Calculated properties

GaInN2 (P-6m2), constrained to the InAlN2 lattice | r2SCAN | calculated smallest direct gap: 0.805 eV; vs lab value: In0.5Ga0.5N (alloy, wurtzite, P63mc): band gap 1.75 eV (film, 295 K, optical absorption)
As2BaGa2 (P2_1/c), +2.4% isotropic strain within the (001) plane | AM05 | calculated smallest direct gap: 1.353 eV
GaN | LDA | calculated smallest direct gap: 1.973 eV; vs lab value: band gap 3.39 eV (2H, direct)
IrSb3 (Im-3), -2.4% axial strain along [111] at fixed cross-section | HSE06 | calculated smallest direct gap: 0.774 eV
Al2AsP (R3m), +3.6% isotropic strain within the (0001) plane | PBE0 | calculated smallest direct gap: 2.916 eV
Ga7InSe8 (P3m1), -4.5% isotropic strain within the (0001) plane | HSE06@PBE | calculated smallest direct gap: 2.365 eV
Li2PbWO6 (P4/m), on the lattice of Li2TiWO6 | HSE06 | calculated smallest direct gap: 2.236 eV
AgLiTe (F-43m) | HSE06 | calculated smallest direct gap: 1.645 eV
AlGaO3 (R32), +1.5% isotropic strain within the (0001) plane | GW (G0W0@PBE) | calculated smallest direct gap: 6.007 eV; vs lab value: AlGaO3 (alloy, R-3c): band gap 6.45 eV (film, XPS energy-loss onset)
In2O3 (R3m) | HSE06 | calculated smallest direct gap: 2.475 eV; vs lab value: In2O3 (Ia-3): optical gap 3.7 eV
double perovskite Ba2NbO6Sc (Fm-3m) | r2SCAN0 | calculated smallest direct gap: 5.233 eV
CdLi2S4Si (I-4) | HSE06@PBE | calculated smallest direct gap: 4.258 eV; vs lab value: CdLi2S4Si (Pmn21): band gap 3.76 eV